DFT results

Compound; Symmetry; System; Method; Result; measured
Zn4RbAsP2; #123; -; hybrid DFT (HSE06); calculated energy band gap 1.04 eV; -
CoZrSi3; #65; -; DFT (PBE); compression modulus 153 GPa; -
Rh3ZrLu2; #164; -; DFT (PBE); "modulus of rigidity (G) 31.4 GPa; Young's modulus 87 GPa"; -
TaAl2RbTe6; #1; -; hybrid DFT (HSE06); calculated energy band gap 1.46 eV; -
elpasolite EuNaCs2F6; -; -; DFT (r2SCAN); net spin moment 0.60 Bohr magnetons per atom; -
MnLa3N5; #140; -; DFT (PBE); mean atomic volume 14.8 Å3/atom; -
Co2NdGe2; #139; -; DFT (r2SCAN); formation energy per atom -0.55 eV atom⁻¹; -
La2SeS2; #62; -; hybrid DFT (HSE06); calculated energy band gap 1.41 eV; -
K2NbVF6; Fm-3m; -; DFT (PBE); formation energy per atom -2.43 eV atom⁻¹; -
Pd2NiLi; #65; transition: Curie; PBE linear response, Monte Carlo; linear-response Curie temperature TC 160 K; -
Cu2SiSe3; #36; -; HSEsol; "calculated direct band gap 1.86 eV; mass per unit volume 5.34 g/cc; energy above the lowest-energy combination of other phases -20 meV/atom"; Cu2SiSe3 (β, monoclinic, Cc): density = 5.15 g/cm³
K2RhO2; Immm; -; hybrid DFT (HSE06); mean atomic volume 16.6 Å3/atom; -
K2CdN12; #5; -; DFT (r2SCAN); electronic dielectric permittivity εel (r2SCAN meta-GGA) 2.72; -
VMn2NiO6; #1; element: V; PBEsol+U+V; "mean U_LR 6.50 eV; metal–ligand Hubbard ⟨V⟩ (LR) 1.10 eV; d-orbital contribution to the valence band maximum from PBEsol+U+V 37 %"; -
HfNi2ZnSb2; I-42d; -; DFT (r2SCAN); mean atomic volume 18.1 Å3/atom; -
B2 rubidium bromide; -; -; HSEsol; mean atomic volume 33.8 Å3/atom; RbBr (Fm-3m): volume = 40.65 Å³/atom (diffraction)